Simulation summary

HISS gives monoclinic Ti2W2C3 (C2/m) a calculated band gap Eg of 0.00 eV.
r2SCAN+D3(BJ) gives an atomically thin sheet of trigonal InGeTe3 (P-31m) (thickness 1 layer) a VBM depth below vacuum of 5.51 eV.
PBEsol gives a neutral iron vacancy defect (Vac(Fe)) (8-fold site) in tetragonal Ti3Fe4Ga (P4/mmm) (32-atom supercell) (remark: doubtful: a label or description may not fit the structure that was computed) an electronic density of states near the Fermi level (within about 0.4 eV) of 0.551 states/eV per atom.
TASK gives rhombohedral CsRbHCl (11-20) (R3m) (4.5 Å thick layer) a VBM depth below vacuum of 3.74 eV.
HSE06 predicts that tetragonal WMo2O6 (100) (P42/mnm) (7.4 Å thick layer) (remark: doubtful: it includes the strain energy of another functional's geometry) has a surface energy of 1.38 J m-2.
vdW-DF3-opt1 gives Ti2TaMoPt4Al8 (Fmm2) an electronic density of states near the Fermi level (within about 0.4 eV) of 0.719 states/eV per atom.
r2SCAN+SOC gives tetragonal RuRh2 (I4/mmm) an electronic density of states near the Fermi level (within about 0.2 eV) of 0.930 states/eV per atom and a Fermi-surface average of vF of 5.659 10⁵ m/s.
r²SCAN predicts that tetragonal NbVB (001) (I4/mmm) (6.5 Å thick layer) has a surface energy of 3.02 J m-2.
HSE06 gives the (11-20) surface of ZnO (R3m) (8.1 Å film) a calculated direct band gap of 2.900 eV. Measurements on bulk ZnO (wurtzite, P63mc) find a band gap of 3.38 eV.
HSE06 gives a neutral aluminum vacancy defect (Vac(Al)) (next to 2 Al, 2 Cu, 4 Pt and 2 Ti) in monoclinic TiPt2CuAl2 (P2/m) (36-atom simulation cell, with respect to the elemental phases) (remark: doubtful: it includes the strain energy of another functional's geometry) a defect formation energy of 2.39 eV.
mBEEF predicts that orthorhombic ZrPtGe (Pnma) has a calculated band gap Eg of 0.00 eV.
HISS gives the (100) surface of TaAlB (Cmcm) (8.2 Å film) an electronic density of states near the Fermi level (within about 0.2 eV) of 0.521 states/eV per atom.